Simulation summary

Formula  Symmetry  Case  Method  Calculated smallest direct gap [eV]  expt.
PbAl₂HfO₆ (lead aluminum hafnium oxide)  Imm2, orthorhombic  -  DFT-r2SCAN  3.867  -
ordered Cd₀.₅Zn₀.₅S₀.₅Se₀.₅  Pmc2₁, orthorhombic  +2.4% uniaxial strain along [010]  DFT-PBE  0.997  Cd0.5Zn0.5S0.5Se0.5 (wurtzite, P63mc): band gap = 2.43 eV (film, 300 K, optical transmission)